* ZrTaSi2 (R-3m), -2% isotropic strain within the (0001) plane: r2SCAN N(E_F) 0.622 states/eV per atom, energy difference ΔE with respect to the unstrained lattice 7.710 meV per atom, mean in-plane stress (negative in compression) -3.412 GPa
* NiAs-type SnPt: PBE N(E_F) 0.386 states/eV per atom, ⟨v_F⟩ 9.442 10⁵ m/s
* V2CO (R-3m), +2% isotropic strain within the (0001) plane: WC N(E_F) 0.556 states/eV per atom, ⟨v_F⟩ 3.794 10⁵ m/s
* fcc Sn: LAK N(E_F) 0.523 states/eV per atom
* NbMoTe4 (P-6m2): LDA N(E_F) 0.625 states/eV per atom
* IrCoRu (P3m1): PBEsol (remark: not the ground state) N(E_F) 1.204 states/eV per atom, ⟨v_F⟩ 4.109 10⁵ m/s, spin polarization ratio near the Fermi energy -12.00 %, largest local magnetic moment (spin contribution) 1.269 Bohr magnetons
* PdAg (P-6m2): LDA N(E_F) 0.453 states/eV per atom, ⟨v_F⟩ 7.023 10⁵ m/s
* AlWNb (P-6m2): PBE N(E_F) 0.676 states/eV per atom, ⟨v_F⟩ 4.399 10⁵ m/s
* ZrCs2F4I2 (P4/mmm), lattice parameters set to Cs2ZrF4Br2 values: r2SCAN N(E_F) 0.395 states/eV per atom
* WVC2 (P-6m2), +6.75% shear, axes [1-100] and [0001]: r2SCAN N(E_F) 0.514 states/eV per atom, ⟨v_F⟩ 4.857 10⁵ m/s
* PbBa (Cmcm): r2SCAN N(E_F) 0.316 states/eV per atom, ⟨v_F⟩ 4.047 10⁵ m/s
* ReWS2Te2 (P3m1): rVV10 N(E_F) 0.627 states/eV per atom
* LaAgO2 (P-6m2), -3% biaxial strain in the (0001) plane: PBEsol N(E_F) 0.037 states/eV per atom, energy difference ΔE with respect to the unstrained lattice 20.19 meV per atom, mean in-plane stress (negative in compression) -6.510 GPa
* ZnCoNiSi (F-43m), under 6 GPa pressure: SCAN N(E_F) 0.629 states/eV per atom, ⟨v_F⟩ 5.004 10⁵ m/s
* HfMoN (Pmn21), on the lattice of HfTiN: PBE N(E_F) 0.544 states/eV per atom
* SnAuLu (P6_3mc): WC N(E_F) 0.145 states/eV per atom
* Sn2Bi2Au3Pt (P3m1): PW91 N(E_F) 0.438 states/eV per atom
* Ba2NbZrO6 (P4/mmm), -4.5% biaxial strain in the (100) plane, other dimensions held: PBEsol N(E_F) 0.178 states/eV per atom, mean in-plane stress (negative in compression) -25.34 GPa
* Cd3S2Se (P-3m1), +1.5% biaxial strain in the (10-10) plane: PBEsol+SOC N(E_F) 0.099 states/eV per atom
* CoSb6Te2 (P-62m), under 2 GPa pressure: LDA N(E_F) 0.630 states/eV per atom
* B1 TaC, -0.75% uniaxial deformation along [111]: LAK N(E_F) 0.300 states/eV per atom, ⟨v_F⟩ 10.46 10⁵ m/s
* WTaC2 (R-3m): AM05 N(E_F) 0.364 states/eV per atom, ⟨v_F⟩ 7.888 10⁵ m/s
* ZrCl (R-3m): LDA N(E_F) 0.305 states/eV per atom, ⟨v_F⟩ 2.099 10⁵ m/s
* MoFePSb (P3m1), lattice parameters set to FeMoPAs values: PBEsol N(E_F) 0.562 states/eV per atom, ⟨v_F⟩ 2.865 10⁵ m/s
* Pd: PBE N(E_F) 2.613 states/eV per atom, ⟨v_F⟩ 2.471 10⁵ m/s, G_H 43.16 GPa, modulus of elasticity (Hill average) 119.3 GPa, c11 201.0 GPa, c12 152.2 GPa [observed: shear modulus 43 GPa (polycrystal, 298 K, coarse-grained, ultrasonic), Young's modulus 112 GPa (in tension), C11 226.51 GPa (single crystal, 220 K), C12 176.1 GPa (0 K, low-temperature limit)]
* TiCdPr2O6 (Fm-3m), lattice parameters set to Pr2CoTiO6 values: r2SCAN N(E_F) 1.931 states/eV per atom, spin polarization ratio near the Fermi energy 96.38 %, largest local magnetic moment (spin contribution) 2.035 Bohr magnetons
* ScSbSTe2 (R3m): LDA N(E_F) 0.009 states/eV per atom
* NbC (Fm-3m), lattice parameters set to ZrC values: revPBE N(E_F) 0.439 states/eV per atom, ⟨v_F⟩ 7.129 10⁵ m/s
* B2 MnNi (Pm-3m): r2SCAN N(E_F) 0.512 states/eV per atom, ⟨v_F⟩ 4.633 10⁵ m/s, spin polarization ratio near the Fermi energy -42.89 %, largest local magnetic moment (spin contribution) 3.841 Bohr magnetons
* CaGa5 (F-43m): PBE N(E_F) 0.595 states/eV per atom
* Pd3Ir (P-6m2), under 4 GPa pressure: SCAN N(E_F) 1.639 states/eV per atom
* bcc In: revTPSS N(E_F) 0.455 states/eV per atom